Simulation summary

According to HSE06 hybrid DFT, H-phase AlTi₂N (uniaxial strain ∥ [11̄00]: +2%, transverse dimensions constant) (remark: without LO-TO splitting) has a maximum zone-center phonon frequency (no LO-TO splitting) of 613 cm^-1.
According to HSE06 hybrid DFT, Cu₂NaRbSe₂ in P3̄m1 has a theoretical direct band gap of 1.237 eV.
According to OFR2, Ag₅Sr in F4̄3m (pressure: 0.5 GPa) (remark: doubtful) has a density of electronic states g(E) within roughly 0.2 eV on either side of the Fermi level of 0.493 states/eV per atom.
At the DFT-LDA level, InNaTe₂ in C2 shows a direction-averaged hole mass m_h (harmonic mean) of 0.280 mₑ.
According to HISS, Rb2GaH5 in I4mm (remark: without LO-TO splitting) has a maximum zone-center phonon frequency (no LO-TO splitting) of 1794 cm^-1.
According to r2SCAN meta-GGA, Lu₂Ba₂O₅ in P4/mmm (pressure: 12 GPa) has a lowest ω_opt(Γ) (< 0 if imaginary) of 72.91 cm^-1, an average ε_∞ of 4.204, a long-wavelength refractive index n_∞ averaged over polarisation directions of 2.050 and an optical birefringence (extraordinary minus ordinary) of 0.052.
According to DFT-LDA, AgCoSc₂ in P4/mmm (pressure: 3 GPa) has a magnetization M of 0.06 μ_B/atom.
According to DFT (PBEsol), PbGe₅SiC in Pmm2 has a bulk modulus K of 71 GPa.
At the DFT (PBEsol) level, CuScSe2 in P4/mmm shows a direction-averaged ρλ of 20.45 10⁻¹⁶ Ω m², a bulk resistivity × MFP, basal plane of 20.05 10⁻¹⁶ Ω m², a ρλ along the c-axis of 21.30 10⁻¹⁶ Ω m², a VRH Poisson's ratio of 0.341, a v_L (polycrystal) of 4.740 km s⁻¹ and a polycrystalline transverse sound velocity of 2.328 km s⁻¹.
According to PBEsol+D3, Cl₃F in Cmc2₁ has a lowest ω_opt(Γ) (< 0 if imaginary) of -29.11 cm^-1.
According to PET-OMat-S (machine-learned potential), Ag₂BC₂ in I4/mmm has a lowest ω_opt(Γ) (< 0 if imaginary) of 44.07 cm^-1.
According to HSE06+D3, BTe in Fmm2 has a theoretical direct band gap of 3.231 eV.
According to DFT (PBEsol), ZnSiN2 in I-42d has an elastic Debye temperature θ_D of 752.6 K.
According to DFT (PBEsol), Al₃NbTi₂ in P6̄m2 has a density of electronic states g(E) within roughly 0.2 eV on either side of the Fermi level of 1.102 states/eV per atom, a ħω_p (directional average) of 4.247 eV, an ab-plane unscreened plasma frequency of 4.933 eV, a Drude plasma frequency for light polarized along c of 2.332 eV, a direction-averaged ρλ of 9.134 10⁻¹⁶ Ω m² and a bulk resistivity × MFP, basal plane of 7.022 10⁻¹⁶ Ω m².
According to AM05, Y3ScHf4Ag4 in Cm has a theoretical energy band gap of 0.00 eV.
According to MACE-MPA-0 (machine-learned potential), GdCuOSe in P4/nmm (+2.25% uniaxial strain along [100], other dimensions held) (remark: without LO-TO splitting) has a maximum zone-center phonon frequency (no LO-TO splitting) of 461 cm^-1.
According to r2SCAN meta-GGA, Cs2Pb2BrCl5 in Cm has a volume per atom of 35.1 Å³ per atom.
According to r2SCAN meta-GGA, Fr₆S₂IBr in P6̄m2 (remark: without LO-TO splitting) has a maximum zone-center phonon frequency (no LO-TO splitting) of 218 cm^-1.
At the HSE06 hybrid DFT level, Zn₂HgMgTe₄ in P3m1 (-1% (0001) biaxial strain) shows a lattice strain Δd/d_0 of the (0001) planes of 0.635 %.
At the DD-RSH-CAM level, HgCd₂Se₃ in P4̄m2 shows a theoretical energy band gap of 1.10 eV.
At the MACE-MPA-0 (machine-learned potential) level, NiAs-type magnesium selenide shows a volume per atom of 21.1 Å³ per atom.
At the r²SCAN+D3(BJ) level, lithium zirconium chloride in R3̄ (remark: doubtful) shows an electron effective mass of 3.25 mₑ.
According to DFT (PBEsol), PbTiF6 in Fm-3m (-3% uniaxial strain along [001]) (remark: without LO-TO splitting) has a maximum zone-center phonon frequency (no LO-TO splitting) of 645 cm^-1.
At the rev-vdW-DF2 level, niobium monosulfide in P6̄m2 shows a volume per atom of 15.8 Å³ per atom. Experimentally, it has a volume of 15.55 Å³/atom (diffraction).